ZrY₂Mg₆ (P6/mmm), Hᵢ[0] center, periodic cell with 27 atoms | PBEsol | density of states within about 0.4 eV of the Fermi level: 0.795 states/eV per atom
HfGe (Cmcm), (110) surface, 10.4 Å slab | r2SCAN+D3(BJ)+SOC | calculated band gap: 0.0 eV [observed: bulk HfGe (Pnma): band gap = 0 eV (metallic, no gap)]
Sn₂CuPd (P3̄m1) | PBEsol | density of states within about 0.2 eV of the Fermi level: 0.335 states/eV per atom | mean Fermi velocity: 10.08 10⁵ m/s | shear modulus (Hill average): 34.93 GPa | Young's modulus (Hill average): 94.44 GPa | elastic constant C11: 133.7 GPa | elastic constant C12: 98.49 GPa
SnCs₂Br₄I₂ (I4/mmm), (100) surface, 7.9 Å slab | PBEsol | electron affinity: 5.1 eV
HgCd₅Mg₂S₈ (Fmm2) | LAK | mean electron effective mass: 0.21 electron masses
Al₂MnFe (P4/mmm), Zn_Fe center, 1-in-8 replacement | PBEsol+DMFT | largest lasting moment of a d shell in the paramagnet: 2.926 μB | largest instantaneous moment of a d shell: 3.203 μB
HgAg₂GeS₃Te (Cm), (010) surface, 12.0 Å slab | HISS | ionization potential: 6.6 eV
Zn₂Cd₃S₅ (C2) | r²SCAN | volume: 23 Å³ per atom
Al₅GaP₆ (P31m), V_Al[0] center (site 1 of 2), 36-atom supercell, elemental reference states | r²SCAN (remark: doubtful) | formation energy: 5.4 eV
Mn₂Sc₂CSi₂ (I4/mmm), (100) surface, 5.7 Å slab | r²SCAN | surface energy: 1.6 J/m²
BiSn₃Pd₁₂ (P4/mmm) | r²SCAN | lattice constant a: 4.028 Å | lattice constant c: 16.09 Å
HfRuSb (F-43m), neutral Hf vacancy, 24-atom cell, from the pure elements | r²SCAN | formation energy: 2.8 eV
CrCs₄SeS₃ (Cm) | HSE06 | largest spin moment on one atom: 2.264 μB | energy of mixing from Cs4CrSe4 and Cs4CrS4 in the I-42m structure: 0.389 meV/atom
TiTa (Cmmm), (010) surface, 8.0 Å film | r²SCAN | surface energy: 1.6 J/m²
MgAgGaSe3 (Cm), I substituting for Se (next to 1 Ag, 2 Ga and 1 Mg), 8.33% I | EV93 | calculated widest gap near the Fermi level: 0.647 eV | calculated gap between filled and empty levels: 0.000 eV
plumbous oxide (I4/m), V_O[0] center, periodic cell with 24 atoms | r²SCAN | calculated widest gap near the Fermi level: 0.901 eV | calculated gap between filled and empty levels: 0.704 eV [observed: undoped PbO (α-PbO litharge, tetragonal, P4/nmm): band gap = 1.92 eV]
TaMoNiAl (F-43m) | r2SCAN+rVV10 | volume: 15 Å³ per atom
MoWTaP₃ (P6̄m2), Zr_Ta center (site 1 of 2), 1-in-6 replacement | PBEsol | density of states within about 0.4 eV of the Fermi level: 0.410 states/eV per atom
Al4InP3Sb2 (Imm2) | r²SCAN | density: 3.741 g/cm³ | mean distance to the nearest neighbour: 2.438 Å | lattice constant a: 4.122 Å | lattice constant b: 20.66 Å | lattice constant c: 5.830 Å | mean distance from In to its 4 nearest neighbours: 2.575 Å
CoSb₂O₃Br₂ (P1̄), 2D form, 1L | HISS (remark: not the ground state) | electron affinity: 3.3 eV
VCsF₃ (Pm3̄m), Hᵢ[0] center, periodic cell with 30 atoms | PBEsol+DMFT | largest lasting moment of a d shell in the paramagnet: 2.968 μB | largest instantaneous moment of a d shell: 3.002 μB
stannic sulfide (R3̄m) | rVV10 | calculated band gap: 1.0 eV [observed: SnS2 (P-3m1): band gap = 2.1 eV (n-type)]
Cd₂Mg₂KAs₃ (R3̄m), V_K[0] center, 32-atom supercell, elemental reference states | PET-OMat-S (machine-learned potential) | formation energy: 1.9 eV
CdZn3SeTe3 (R3m), In substituting for Cd, 1 in 4 | HSE06 (remark: doubtful: it includes the strain energy of another functional's geometry) | substitution energy: 1.2 eV